Computed values

PBE0@PBE predicts that a 2D sheet of paralaurionite (HPbOCl) (1 layer thick) has a CBM depth below vacuum of 1.91 eV.
WC gives the (1 0 0) face of AuAgS in #63 (d<sub>slab</sub> = 8.9 Å) an ionization energy of 5.39 eV.
PET-OMAD-S+D3(BJ) (machine-learned potential) predicts that Nb<sub>2</sub>TaP<sub>3</sub> in #5 has a K<sub>0</sub> of 201 GPa.
PBEsol gives the (010) surface of FeSb2 in Pnnm (16.1 Å film) (remark: doubtful) an average nearest-neighbor distance of 2.502 angstrom, a slab thickness d between the centres of the outermost atoms of 14.82 angstrom and a minimum distance between any two atoms of 2.426 angstrom.
PBE+D3(BJ) predicts that a neutral Au-on-Pb antisite in Au2PbP2 in Cmcm (30-atom cell, from the pure elements) (remark: doubtful: it includes the strain energy of another functional's geometry) has a defect formation enthalpy ΔH<sub>f</sub> of 0.56 eV.
PBEsol predicts that the (110) surface of zinc-blende CdSe in F-43m (8.6 Å film) has a CBM depth below vacuum of 4.36 eV. When CdSe (P63mc) is measured, the electron affinity is 4.95 eV (approximate value).
LDA gives the (1 1 1) face of WTl<sub>2</sub>Cl<sub>6</sub> in #225 (d<sub>slab</sub> = 11.6 Å) (remark: doubtful: it includes the strain energy of another functional's geometry) a surface energy γ of 0.14 J m⁻².
PBEsol predicts that the (1 0 0) face of Al<sub>2</sub>Ga<sub>3</sub>P<sub>3</sub>As<sub>2</sub> in #44 (d<sub>slab</sub> = 5.9 Å) has a CBM depth below vacuum of 5.09 eV.
PBE predicts that Si incorporated on the Sn sublattice (Si<sub>Sn</sub>) in inverse spinel SnZn<sub>2</sub>O<sub>4</sub> in #74 (1-in-4 replacement) has a calculated maximum bandgap in the neighbourhood of the Fermi energy of 1.010 eV and a calculated HOMO-LUMO gap of 1.010 eV.
PBE gives the (1 1 0) face of PbMg<sub>2</sub> in #225 (d<sub>slab</sub> = 4.9 Å) a CBM depth below vacuum of 3.39 eV.
PBE+D3(BJ) gives a neutral W vacancy in NbWS2Se2 in P-6m2 (24-atom cell) a near-Fermi-level density of states (DOS, window half-width ≈ 0.4 eV) of 0.733 states/eV per atom.
MACE-MPA-0 (machine-learned potential) gives Al<sub>2</sub>Ga<sub>4</sub>As<sub>5</sub>P in #1 a speed of sound (longitudinal, polycrystalline) of 5.272 km/s, a S-wave velocity of the polycrystalline material of 2.825 km/s and a Debye temperature (elastic) of 329.4 K.
spline MEAM (force field) predicts that the (1 1 1) face of bcc Mo (d<sub>slab</sub> = 10.0 Å) has a surface energy γ of 3.22 J m⁻². Experimentally, Mo (bcc, Im-3m) has a mean surface energy of 2.2 J/m².
PET-OMat-S (machine-learned potential) gives Ta incorporated on the Nb sublattice (Ta<sub>Nb</sub>) in WNbS<sub>4</sub> in #187 (1-in-4 replacement) (remark: doubtful: it includes the strain energy of another functional's geometry) a ΔE<sub>sub</sub> of -0.13 eV.
PBE gives a neutral Ir vacancy (V<sub>Ir</sub>) (site 2 of 2) in IrTiO<sub>4</sub> in #47 (24-atom host supercell) an avg. 1NN radial relaxation around the defect (+ outward, − inward) of 0.177 angstrom and a maximum host-atom displacement of 0.245 angstrom.
PBEsol predicts that a neutral Pt-on-Si antisite defect (Pt<sub>Si</sub>) (6-fold site) in Pt<sub>2</sub>Si<sub>3</sub> in #194 (30-atom host supercell) has an avg. 1NN radial relaxation around the defect (+ outward, − inward) of 0.098 angstrom and a maximum host-atom displacement of 0.101 angstrom.
PBEsol predicts that the (1 0 0) face of RbCsSe in #129 (d<sub>slab</sub> = 5.7 Å) has an average nearest-neighbor distance of 3.365 angstrom, a slab thickness d between the centres of the outermost atoms of 3.267 angstrom and a minimum distance between any two atoms of 3.296 angstrom.
PBE gives Sr<sub>2</sub>RbKCl<sub>6</sub> in #65 (remark: doubtful: the cell and its end members may not have kept one structure) an energy of mixing ΔE<sub>mix</sub> (reference states: RbSrCl<sub>3</sub> and KSrCl<sub>3</sub>, both in space group P4/mbm) of 0.574 meV per atom.
r2SCAN predicts that γ-CuBr has a speed of sound (longitudinal, polycrystalline) of 3.506 km/s, a S-wave velocity of the polycrystalline material of 1.470 km/s and a Debye temperature (elastic) of 175.1 K. In experiments on it, the longitudinal speed of sound is 3.33 km/s (single crystal, low temperature, resonant Brillouin scattering) and the Debye temperature is 163 K (from elastic constants, from the elastic constants measured by Hanson et al.).
HSE06@PBE gives the (1 0 0) face of AlLaCaO<sub>4</sub> in #107 (d<sub>slab</sub> = 5.6 Å) a calculated band gap of 3.41 eV.
PBEsol gives Ge incorporated on the Ga sublattice (Ge<sub>Ga</sub>) in GaV<sub>6</sub>Si in #200 (1-in-4 replacement) an a-axis length of 4.699 angstrom, a ⟨d<sub>NN</sub>⟩ (dopant site, 12-fold coordination) of 2.632 angstrom and a change in cell volume per atom of -0.174 %.
PBE0+D3(BJ)-ATM gives the (11-20) surface of CaCdGeP2 in P63mc (7.9 Å film) (remark: doubtful: the step to a band edge, which was taken from another method's bands, may not hold here) a CBM depth below vacuum of 4.32 eV.
PBEsol predicts that the (11-20) face of CuCo in #187 (d<sub>slab</sub> = 8.6 Å) has a total magnetic moment per atom of 0.85 μB/atom.
rev-vdW-DF2 gives Sb substituting for W in TaWTe4 in P-6m2 (1 in 4) a ΔE<sub>sub</sub> of 1.96 eV.
SevenNet-0 (machine-learned potential) predicts that a neutral Ti-on-Hf antisite in Hf2ZrTiO8 in I-42m (24-atom cell, from the pure elements) has a defect formation enthalpy ΔH<sub>f</sub> of 1.57 eV.
PBEsol predicts that alpha-Si<sub>3</sub>N<sub>4</sub> (remark: doubtful: it includes the strain energy of another functional's geometry) has a ΔE<sub>f</sub> of -1.26 eV per atom. In the lab, it shows a formation enthalpy of -828.7 kJ/mol (powder, 298.15 K, fluorine combustion calorimetry).
PBE gives the (0 0 1) face of Sn<sub>2</sub>Ni<sub>3</sub>Ag<sub>2</sub> in #12 (d<sub>slab</sub> = 5.0 Å) (remark: doubtful: it includes the strain energy of another functional's geometry) a surface energy γ of 1.22 J m⁻².
PBEsol gives a neutral P-on-N antisite defect (P<sub>N</sub>) (site 4 of 4) in B<sub>3</sub>N<sub>2</sub>P in #8 (36-atom simulation cell, with respect to the elemental phases) a defect formation enthalpy ΔH<sub>f</sub> of 3.13 eV.
PBE gives Ga<sub>4</sub>In<sub>4</sub>Sb<sub>7</sub>As in #6 a theoretical density of 5.325 g cm⁻³, an average nearest-neighbor distance of 2.721 angstrom, an a-axis length of 7.805 angstrom, a length of lattice vector b of 4.511 angstrom, a lattice parameter c of 14.98 angstrom and a β angle of the conventional unit cell of 100.0 degrees.
PBE gives the (0 1 0) face of TiHfSi<sub>2</sub> in #26 (d<sub>slab</sub> = 10.2 Å) (remark: doubtful: it includes the strain energy of another functional's geometry) a surface energy γ of 2.41 J m⁻².
PBEsol predicts that TiZrO<sub>4</sub> in #88 has a calculated band gap of 3.16 eV. In experiments on TiZrO4 (alloy, Pbcn), the band gap is 3.65 eV (diffuse reflectance at room temperature).
PBEsol gives a neutral Si-on-Ge antisite defect (Si<sub>Ge</sub>) (next to 2 Ge and 2 Si) in Ge<sub>2</sub>Si in #22 (biaxially strained by -1% in the (110) plane ({100} in cubic notation), cell of 30 atoms) an avg. 1NN radial relaxation around the defect (+ outward, − inward) of -0.040 angstrom and a maximum host-atom displacement of 0.040 angstrom.